DFT results

Task: estimate the HSE06@PBE result for CdZnW2O8 (space group P2) (+3% biaxial strain in the (010) plane).
Answer: theoretical minimum direct band gap 4.748 eV

Task: estimate the SevenNet-0+D3(BJ) (machine-learned potential) result for Ti2HfSiO8 (space group C2/m).
Answer: formation energy from the elements -3.1 eV atom⁻¹

Task: estimate the PET-OMat-S (machine-learned potential) result for SnPb2S2Se (space group Cm) (remark: doubtful).
Answer: atomic volume 27 Å3/atom

Q: What does PBE0@PBE give for cubic perovskite ZrMgO3?
A: The theoretical minimum direct band gap is 3.301 eV.

Q: What does DFT-r2SCAN give for the lead hafnium tin oxide Pb3HfSn2O9 (space group Cmmm)?
A: The atomic volume is 14 Å3/atom.

Q: What does DFT-PBE give for Zr4ZnGeC2 (space group P-6m2)?
A: The density of electronic states g(E) within roughly 0.2 eV on either side of the Fermi level is 0.564 states/eV per atom.

Task: estimate the LDA (VWN) result for ordered Sn0.5Ge0.5 (space group I-4m2) ((110) plane strained biaxially by -0.5%).
Answer: density of electronic states g(E) within roughly 0.2 eV on either side of the Fermi level 0.459 states/eV per atom and mean Fermi velocity ⟨vF⟩ 12.15 10⁵ m/s

Task: estimate the DFT-r2SCAN result for hexagonal Mg2Ni (space group P6222) (-1% biaxial strain in the (11-20) plane).
Answer: density of electronic states g(E) within roughly 0.4 eV on either side of the Fermi level 0.457 states/eV per atom

Q: What does revPBE give for the cobalt nickel silicide CoNiSi (space group P6_3/mmc) (at the lattice parameters of PdNiSi)?
A: The magnetization M is 0.4 μB/atom.

Q: What does DFT-PBE give for ordered Sc0.25Ga0.75N (space group P-6m2) (at 4.5 gigapascals)?
A: The a-axis lattice constant is 3.456 Å, the lattice constant c is 8.992 Å, the ρ is 5.536 g/cm³, the ⟨dNN⟩ is 1.996 Å, the d_min(N–first shell) is 1.996 Å and the longest N–neighbour distance in the first coordination sphere is 2.297 Å.

Task: estimate the PBE+U result for the lithium calcium vanadium fluoride LiCaVF6 (space group P-31c) (at the lattice parameters of LiCaInF6).
Answer: largest atomic spin magnetic moment 1.859 μB

In the lab, unstrained Se (P3221) shows a smallest direct gap of 1.95 eV (at an unstated temperature).
Q: What does DFT (LDA) give for Se (space group P3_121) (under uniaxial strain of -2% in the [11-20] direction) (remark: doubtful: the gap is so narrow that the bands may be crossed or inverted)?
A: The theoretical minimum direct band gap is 0.175 eV.